crystal	space group	system	functional	remark	V/N [Å³ per atom]	lab value
tetragonal InZnPt$_2$Mg$_2$	P-4m2	at 8 GPa	PBEsol	-	18	-
orthorhombic Cu$_3$AlPt$_2$TaTi	Pmm2	-1% biaxial strain in the (001) plane	EAM (force field)	doubtful: it relaxed to a cell whose proportions differ from the given one's by over 8%	14	-
Ta3Nb2VAs3P3	C2	-	r²SCAN	-	16	-
cubic NbHfPb$_2$O$_6$	Fm-3m	-	PBEsol	-	14	-
tetragonal Pd$_5$PtAs	P4/mmm	-0.75% biaxial strain in the (001) plane	TM	-	15	-
MgCd3S3Se	Pmm2	-	PBEsol	-	20	-
trigonal MoW$_5$N$_6$	P3m1	-	MACE-MPA-0 (machine-learned potential)	-	12	-
Ga2Al2NAs3	P3m1	-	PET-OMat-S (machine-learned potential)	-	20	-
cubic Rh$_3$CeB	Pm-3m	-	r²SCAN	-	15	volume = 14.56 Å³/atom (diffraction)
orthorhombic AuPt$_3$Ce$_4$	Pmm2	-	PET-OMat-S (machine-learned potential)	-	24	-
Fe2Sb3	R-3c	-	MACE-MPA-0 (machine-learned potential)	-	20	-
trigonal Al$_6$N$_4$PAs	P3m1	-	PBEsol	-	13	-
orthorhombic K$_4$Au$_2$PBi	Amm2	-1% uniaxial strain along [100]	PBEsol	-	31	-
orthorhombic Sn$_2$Ni$_2$Au	Pmma	-	PBEsol	-	16	-
monoclinic V$_2$HfSe$_6$	C2/m	-	optPBE-vdW	-	23	-
orthorhombic ordered In$_{0.875}$Al$_{0.125}$Sb	Pmm2	-	PBEsol	-	26	-
RuCo2Ni2Si10	R3m	at 3 GPa	r²SCAN	-	13	-
orthorhombic PbFeGe	Ima2	-	PBEsol	-	17	-
triclinic BiSn$_2$SbTe$_5$	P1	P1 order with 33% unlike pairs	r²SCAN	-	35	-
CAsF5N2OTe2	P21/c	-	rVV10	-	16	-
monoclinic Pt$_2$MoSe$_5$Te	Cm	-	rev-vdW-DF2	-	23	-
tetragonal Al$_2$GeS	I-42d	at 4 GPa	HSE06	-	21	-
orthorhombic InAgS$_2$	Amm2	-	PBEsol	-	24	InAgS2 (R-3m): volume = 19.76 Å³/atom (diffraction)
monoclinic ordered Tl$_2$CSe$_{0.5}$S$_{2.5}$	C2	-	PBEsol	-	24	-